Calculated properties

DFT (PBE) predicts that Ge4Na2Ni3Pd3 (P6/mmm) (-1% [0001] uniaxial strain) has an average volume per atom of 16.8 Å^3/atom.

As measured, NZr (Fm-3m) has a volume of 11.99 Å³/atom (diffraction). SevenNet-l3i5 (machine-learned potential) gives rock-salt NZr an average volume per atom of 12.3 Å^3/atom.

EAM (force field) predicts that Fe6Ni5Pt (P4/mmm) has an average volume per atom of 11.6 Å^3/atom.

rigid-ion Morse (force field) gives MgZn2O3 (Imm2) (-1% uniaxial strain along [010]) an average volume per atom of 11.8 Å^3/atom.